| Crystal | Space group | System | expt. | Method | Result |
|---|---|---|---|---|---|
| In2SnS | I-42d | +3% biaxial strain in the (001) plane | - | WC | volume per atom 31.8 A^3/atom |
| tetragonal TaMnIr₆ | No. 123 | UUD spin structure | - | MGGAC | net magnetization 0.16 μB per atom |
| HfPdNi2Si4 | Pm | +2.4% uniaxial strain along [001] | - | LDA | density of states within about 0.2 eV of the Fermi energy 0.434 states/eV per atom |
| hexagonal LaAu | No. 194 | - | - | HSE | density of states within about 0.2 eV of the Fermi energy 0.814 states/eV per atom; average Fermi velocity 3.368 10⁵ m/s |
| monoclinic In₂O₃ (diindium trioxide) | No. 12 | - | In2O3 (cubic bixbyite, Ia-3): band gap 2.7 eV (single crystal, photoemission) | HSE | calculated smallest direct gap 2.169 eV |
| tetragonal Pb₄HgS₅ | No. 79 | - | - | PET-OMAD-S (machine-learned potential) | volume per atom 24.7 A^3/atom |
| tetragonal SrGa₄Ge₃ | No. 123 | - | - | SCAN+rVV10 | density of states within about 0.2 eV of the Fermi energy 0.426 states/eV per atom |
| HgInTeI | P3m1 | +1.6% biaxial strain in the (0001) plane, other dimensions held | - | r2SCAN+D3(BJ) | harmonic mean of the directional hole effective masses 0.349 mₑ; strain energy per atom 3.181 meV atom⁻¹; average of the two in-plane principal stresses (tension taken as positive) 0.841 GPa |